Computed values

According to LDA, MnZnS2 (space group P3m1) (spins alternating (10-10) planes) has a maximum atom-resolved spin moment of 3.917 μB. At the HSE06 level, Lu2Mn2O3Se2 (space group I4/mmm) (remark: not the ground state) shows a maximum atom-resolved spin moment of 4.040 μB. At the mBEEF level, Rb₃ErV₂O₈ (space group P3̄m1) (remark: not the ground state) shows a maximum atom-resolved spin moment of 2.791 μB. At the r²SCANh level, trirutile Ta₂VO₆ (biaxially strained by +1% in the (001) plane) (remark: not the ground state) shows a maximum atom-resolved spin moment of 2.511 μB and a median optical transition energy of 6.215 eV. At the HSE06 level, FeCuSb₂O₆ (space group R3) (fixed FeCuBi₂O₆ cell) shows a maximum atom-resolved spin moment of 4.115 μB. According to r²SCAN+rVV10, Ca2MnI6 (space group P-31m) (at 0.5 GPa) has a maximum atom-resolved spin moment of 4.480 μB. According to r2SCAN, MnNiV₂O₇ (space group C2) (uniaxial strain ε = -4.5% along [001]) (remark: not the ground state) has a maximum atom-resolved spin moment of 4.193 μB, a strain-induced change in total energy of 8.811 meV/atom and a tension-positive uniaxial stress of -4.888 GPa. At the PBEsol level, MnFe₄Al₃ (space group P4/mmm) (uniaxial strain ε = +1% along [001]) shows a maximum atom-resolved spin moment of 1.784 μB and a tension-positive uniaxial stress of 2.237 GPa. At the HSE06 level, SrV₂MoO₈ (space group C2/m) (biaxially strained by -0.75% in the (010) plane) shows a maximum atom-resolved spin moment of 1.517 μB. According to SCAN+rVV10, Mn2O3 (space group R-3) (-3% biaxial strain in the (0001) plane, other dimensions held) has a maximum atom-resolved spin moment of 4.636 μB. Measurements on unstrained Mn2O3 (Pbca) find an ordered moment of 3.3 μB (for Mn, 2 K, neutron powder diffraction). According to PBEsol+U, MoSbF6 (space group R-3) has a maximum atom-resolved spin moment of 2.538 μB. At the B1WC level, CrMn₂I₆ (space group C2/m) shows a maximum atom-resolved spin moment of 4.493 μB. According to HSE06, AgNiI4 (space group C2) has a maximum atom-resolved spin moment of 1.522 μB. According to HSE06, TiV₂NbO₈ (space group C222) has a maximum atom-resolved spin moment of 1.468 μB. At the HSE06 level, Fr₂CuCl₅ (space group P4/mmm) (biaxially strained by -1.5% in the (001) plane) (remark: doubtful: the k-mesh, or the interpolation on it, may be too coarse) shows a maximum atom-resolved spin moment of 0.348 μB. At the LDA level, Fe₃N₈ (space group R3̄m) (120° spin structure) shows a maximum atom-resolved spin moment of 0.960 μB and a relative energy ΔE (FM start = 0) of 52.43 meV per Fe atom. According to AM05, Fe₂Pt₃Pd₂ (space group C2/m) (parallel spins) has a maximum atom-resolved spin moment of 2.962 μB. According to r2SCAN, MgCr₅O₈ (space group F4̄3m) has a maximum atom-resolved spin moment of 3.373 μB. At the HSE06 level, VGeO4 (space group Pmmm) shows a maximum atom-resolved spin moment of 0.893 μB. At the HSE06 level, Na2CuF4 (space group P21/c) (-1.2% biaxial strain in the (010) plane) shows a maximum atom-resolved spin moment of 0.813 μB. According to r2SCAN, VGaF₃ (space group Pm3̄m) (biaxially strained by -1% in the (001) plane) has a maximum atom-resolved spin moment of 2.357 μB, a strain-induced change in total energy of 1.734 meV/atom and a mean biaxial stress (tension positive) of -2.037 GPa. At the HSE06 level, V₂Pt₂Se₅Te₃ (space group P3m1) shows a maximum atom-resolved spin moment of 1.620 μB. According to HSE06, AgCu₂MnSe₄ (space group P1) has a maximum atom-resolved spin moment of 4.131 μB. At the r2SCAN level, Ca₂MnWO₆ (space group P2₁/c) shows a maximum atom-resolved spin moment of 4.409 μB. Measurements on it find an ordered moment of 4.91 μB (for Mn, 1.9 K, neutron powder diffraction). At the HLE17 level, NdSF (space group P4/nmm) shows a maximum atom-resolved spin moment of 2.944 μB. At the r2SCAN level, VSe (space group P63/mmc) (+2% biaxial strain in the (0001) plane, other dimensions held) (remark: not the ground state) shows a maximum atom-resolved spin moment of 2.744 μB, a strain-induced change in total energy of 8.796 meV/atom and a mean biaxial stress (tension positive) of 3.546 GPa. According to SCAN, KCdCrBr6 (space group P312) (-0.5% biaxial strain in the (0001) plane) has a maximum atom-resolved spin moment of 2.960 μB. At the rSCAN level, ZnAg₂Mn₂O₆ (space group R3̄) shows a maximum atom-resolved spin moment of 2.894 μB. According to PBEsol, Fe₂Mg₂OTe₃ (space group P4̄m2) (parallel spins) has a maximum atom-resolved spin moment of 2.745 μB, a DOS near EF (about ±0.4 eV) of 0.960 states/eV per atom and a spin polarisation of the electronic states near the Fermi level of -61.76 %. At the WC level, CsRbVF₂Br₄ (space group I4̄m2) shows a maximum atom-resolved spin moment of 0.924 μB. According to r2SCAN, CrNi (space group Pm-3m) has a maximum atom-resolved spin moment of 3.266 μB. At the PBEsol level, Mn₅Pt (space group Cmmm) (under +1.12% shear between [001] and [100]) (remark: doubtful: the result may have an error that comes from the set-up or the analysis) shows a maximum atom-resolved spin moment of 2.523 μB.